Computed values

With HSEsol, we obtain for Al5 Ti3 [Fmm2] an average volume per atom of 16.0 Å3/atom. With MS2, we obtain for As1 Nb1 Os1 [F4̄3m] an average volume per atom of 17.5 Å3/atom. Calculations on Ba2 Cl2 Hg1 O2 [C2/m] with SevenNet-l3i5 (machine-learned potential) yield an average volume per atom of 26.1 Å3/atom. As measured, ZrSi2 (Cmcm) has a volume of 16.71 Å³/atom (diffraction). Calculations on C49 zirconium disilicide with r2SCAN+rVV10 yield an average volume per atom of 16.6 Å3/atom. With r2SCAN+rVV10, we obtain for Cd5 O6 Zn1 [P31m] an average volume per atom of 15.2 Å3/atom. With PET-MAD-S 1.6 (machine-learned potential), we obtain for Bi2 Ir2 S1 Se1 [P2₁] an average volume per atom of 20.6 Å3/atom. With MS-B86bl, we obtain for InGaPAs [R3m] (-1.5% biaxial strain in the (0001) plane) an average volume per atom of 24.2 Å3/atom. Measurements on CaSiN2 (Pbca) find a volume of 12.11 Å³/atom (150 K, diffraction). With PBEsol, we obtain for CaSiN2 [Cmce] an average volume per atom of 12.4 Å3/atom.